Computed values

With GFN1-xTB (tight binding), we obtain for In₂Al₂AsP₃ (P3m1, trigonal) a volume of 24 Å³ per atom.
With GGA-PBEsol, we obtain for La₂PtAg (P4/mmm, tetragonal) a volume of 25 Å³ per atom.
With mBEEF, we obtain for LaScSe₃ (Pnma, orthorhombic) a volume of 26 Å³ per atom.
When LiO (P63/mmc) is measured, the volume is 8.47 Å³/atom (diffraction). With r²SCAN, we obtain for dilithium peroxide (P4₂/mnm, tetragonal) a volume of 10 Å³ per atom.
With GGA-PBEsol, we obtain for LiCo₂Si (Fm3̄m, cubic) a volume of 10 Å³ per atom.
Experimentally, unstrained BaSi2 (Pnma) has a volume of 29.03 Å³/atom (diffraction). With GGA-PBEsol, we obtain for orthorhombic barium silicide (Pnma, orthorhombic) (biaxially strained by +0.8% in the (010) plane) a volume of 28 Å³ per atom.
Calculations on Ag₂AlBTe₄ (I4̄, tetragonal) with GGA-PBEsol yield a volume of 27 Å³ per atom.
As measured, ScVO4 (I41/amd) has a volume of 11.72 Å³/atom (diffraction). With TM, we obtain for ScVO4 (Cmcm) a volume of 13 Å³ per atom.
With optB88-vdW, we obtain for Ru₂IrAg (Pmmm, orthorhombic) a volume of 15 Å³ per atom.
Calculations on scandium monogermanide (Cmcm, orthorhombic) with HISS yield a volume of 19 Å³ per atom.
With GGA-PBEsol, we obtain for CaAu3Ga2 (Cmmm) a volume of 19 Å³ per atom.